{"formula": "Sc2O3", "sg": "P-3m1", "xc": "PET-OMat-S+D3(BJ) (machine-learned potential)", "volume per atom [Å³ per atom]": 11.0, "measured": "Sc2O3 (Ia-3): volume = 11.89 Å³/atom (296 K, diffraction)"}
{"formula": "CoIrSi4", "sg": "P4/mmm", "xc": "PBE", "volume per atom [Å³ per atom]": 14.2}
{"formula": "MgCu2O3", "sg": "Pmmn, No. 59", "xc": "PBEsol", "volume per atom [Å³ per atom]": 9.9, "measured": "volume = 9.94 Å³/atom (diffraction)"}
{"formula": "monoclinic cesium dihydrogen phosphate", "sg": "P2_1/m, No. 11", "xc": "PBEsol", "volume per atom [Å³ per atom]": 14.5, "measured": "volume = 14.67 Å³/atom (diffraction)"}